{"formula": "TaRhNiZn", "sg": "I-4m2", "case": "W substituting for Ta, 1 in 8", "xc": "PBEsol", "remark": "doubtful: the average over energy may be far from the value at the Fermi level itself, and can even change the other way", "density of states within about 0.4 eV of the Fermi level [states/eV per atom]": 0.570}
{"formula": "cubic FeZrF6", "xc": "r2SCAN", "remark": "doubtful: the run may have ended in a false, metastable or unconverged electronic or spin state", "density of states within about 0.4 eV of the Fermi level [states/eV per atom]": 0.504, "spin polarisation near the Fermi level [%]": -100}
{"formula": "Co21Ga2B6", "sg": "Fm-3m, cubic", "case": "P at the B position, site fraction 1/6", "xc": "HSE06", "remark": "doubtful: the cells may be in different spin or electronic states, so their differences needn't come from the stated change", "density of states within about 0.4 eV of the Fermi level [states/eV per atom]": 0.294, "spin polarisation near the Fermi level [%]": -27.82, "net spin moment of the cell [μB]": 32.04, "largest spin moment on one atom [μB]": 2.262}
{"formula": "Co2ZrSi2", "sg": "I4/mmm, tetragonal", "xc": "r2SCAN", "density of states within about 0.4 eV of the Fermi level [states/eV per atom]": 0.492}
{"formula": "Nb3Se4", "sg": "P63/m, hexagonal", "xc": "mTASK", "density of states within about 0.4 eV of the Fermi level [states/eV per atom]": 0.353}
{"formula": "covellite CuS", "sg": "P63/mmc", "xc": "HSE12s", "density of states within about 0.4 eV of the Fermi level [states/eV per atom]": 0.245}
{"formula": "La3YGa4", "sg": "P4/mmm, tetragonal", "case": "neutral La vacancy (14-fold site), 32-site supercell", "xc": "LDA", "density of states within about 0.4 eV of the Fermi level [states/eV per atom]": 0.749}
{"formula": "Ca9Bi3N2", "sg": "P-3m1, trigonal", "xc": "LDA", "density of states within about 0.4 eV of the Fermi level [states/eV per atom]": 0.380}
{"formula": "URuB4", "sg": "Cmmm, orthorhombic", "xc": "HISS", "density of states within about 0.4 eV of the Fermi level [states/eV per atom]": 0.223}
{"formula": "Mo2RuAl5", "sg": "P4/mmm, tetragonal", "case": "neutral Ru vacancy, 32-site supercell", "xc": "vdW-DF-cx", "density of states within about 0.4 eV of the Fermi level [states/eV per atom]": 0.662}
{"formula": "Au", "sg": "Im-3m", "case": "Co substituting for Au, 6.25% Co", "xc": "r2SCAN+SOC", "density of states within about 0.4 eV of the Fermi level [states/eV per atom]": 0.313, "net spin moment of the cell [μB]": 2.132, "largest spin moment on one atom [μB]": 2.084, "largest orbital moment on one atom, in size [μB]": 0.051}
{"formula": "NiCu5Al6", "sg": "Cmmm, orthorhombic", "xc": "optB86b-vdW", "density of states within about 0.4 eV of the Fermi level [states/eV per atom]": 0.239}
{"formula": "Y3AuZn2", "sg": "P4/mmm, tetragonal", "xc": "PBEsol", "density of states within about 0.4 eV of the Fermi level [states/eV per atom]": 0.777}
{"formula": "Mo3ReS4Se4", "sg": "P3m1, trigonal", "case": "I at the Se position (site 3 of 4), site fraction 1/12", "xc": "r2SCAN", "density of states within about 0.4 eV of the Fermi level [states/eV per atom]": 0.449}
{"formula": "B2 CoAl", "sg": "Pm-3m", "case": "Ni substituting for Co, 1 in 16", "xc": "LDA", "density of states within about 0.4 eV of the Fermi level [states/eV per atom]": 0.538}
{"formula": "Cu9Al2Ge", "sg": "P4/mmm, tetragonal", "xc": "r2SCAN+D3(BJ)", "density of states within about 0.4 eV of the Fermi level [states/eV per atom]": 0.280}
{"formula": "CaAuAgIn", "sg": "F-43m", "case": "neutral In vacancy, 32-atom cell", "xc": "r2SCAN", "density of states within about 0.4 eV of the Fermi level [states/eV per atom]": 0.349}
{"formula": "RhCoZnSn", "sg": "F-43m, cubic", "xc": "AM05", "density of states within about 0.4 eV of the Fermi level [states/eV per atom]": 0.595, "spin polarisation near the Fermi level [%]": 2.46, "largest spin moment on one atom [μB]": 0.119}
{"formula": "BaIr2Sn2", "sg": "Cmme, orthorhombic", "case": "Ni at the Ir position (4-fold site), site fraction 1/12", "xc": "r2SCAN", "density of states within about 0.4 eV of the Fermi level [states/eV per atom]": 0.610}
{"formula": "MoIr3", "sg": "P63/mmc", "xc": "PBEsol+SOC", "density of states within about 0.4 eV of the Fermi level [states/eV per atom]": 0.645}
{"formula": "CaMg14Hf", "sg": "P4/mmm, tetragonal", "case": "neutral Mg vacancy (site 5 of 5), 32-site supercell", "xc": "PBEsol", "density of states within about 0.4 eV of the Fermi level [states/eV per atom]": 0.586}
{"formula": "ScTiPd3Au4", "sg": "Cm, monoclinic", "xc": "HSE06", "density of states within about 0.4 eV of the Fermi level [states/eV per atom]": 0.377, "energy of mixing from Sc2Pd3Au4 and Ti2Pd3Au4 in the C2/m structure [meV/atom]": 4.347}
{"formula": "PtNi6Ge", "sg": "P-6m2", "case": "neutral N interstitial, 24-atom cell", "xc": "optPBE-vdW", "density of states within about 0.4 eV of the Fermi level [states/eV per atom]": 1.328, "net spin moment of the cell [μB]": 0.001, "largest spin moment on one atom [μB]": 0.000}
{"formula": "V2GaC", "sg": "R3m", "xc": "PBEsol", "density of states within about 0.4 eV of the Fermi level [states/eV per atom]": 0.530}
{"formula": "Ca2PdZn3Al4", "sg": "P-4m2, tetragonal", "case": "neutral Al vacancy (site 1 of 3), 30-site supercell", "xc": "r2SCAN", "density of states within about 0.4 eV of the Fermi level [states/eV per atom]": 0.463}
{"formula": "Ni6InSb", "sg": "P4/mmm, tetragonal", "case": "Fe at the Ni position (next to 4 In and 8 Ni), site fraction 1/24", "xc": "r2SCAN+rVV10", "density of states within about 0.4 eV of the Fermi level [states/eV per atom]": 0.629, "spin polarisation near the Fermi level [%]": -15.15, "net spin moment of the cell [μB]": 4.015, "largest spin moment on one atom [μB]": 3.066}
{"formula": "Sr2Au2Ge3", "sg": "P21/m, monoclinic", "case": "neutral Ge vacancy (3-fold site), 28-site supercell", "xc": "HSE06", "density of states within about 0.4 eV of the Fermi level [states/eV per atom]": 0.303}
{"formula": "Mn3SnN", "sg": "Cmcm, orthorhombic", "xc": "r2SCAN", "remark": "doubtful: it relaxed to a cell whose proportions differ from the given one's by over 8%", "density of states within about 0.4 eV of the Fermi level [states/eV per atom]": 0.606, "spin polarisation near the Fermi level [%]": -12.14, "largest spin moment on one atom [μB]": 3.380, "experiment": "Mn3SnN (Pm-3m): ordered moment = 2.5 μB (powder, for Mn, 250 K, neutron diffraction)"}
{"formula": "ScZrCu10", "sg": "Pmmm, orthorhombic", "case": "neutral Cu vacancy (site 4 of 5), 24-site supercell", "xc": "r2SCAN+SOC", "density of states within about 0.4 eV of the Fermi level [states/eV per atom]": 0.637}
{"formula": "lautite (CuAsS)", "sg": "Pnma, orthorhombic", "case": "N at the S position, site fraction 1/8", "xc": "PBEsol", "density of states within about 0.4 eV of the Fermi level [states/eV per atom]": 0.185}
{"formula": "WC-type molybdenum monocarbide", "case": "Cr at the Mo position, site fraction 1/18", "xc": "PBEsol", "density of states within about 0.4 eV of the Fermi level [states/eV per atom]": 0.240}
{"formula": "RuCo2CuAl4", "sg": "P4/mmm, tetragonal", "xc": "optB88-vdW", "density of states within about 0.4 eV of the Fermi level [states/eV per atom]": 0.354}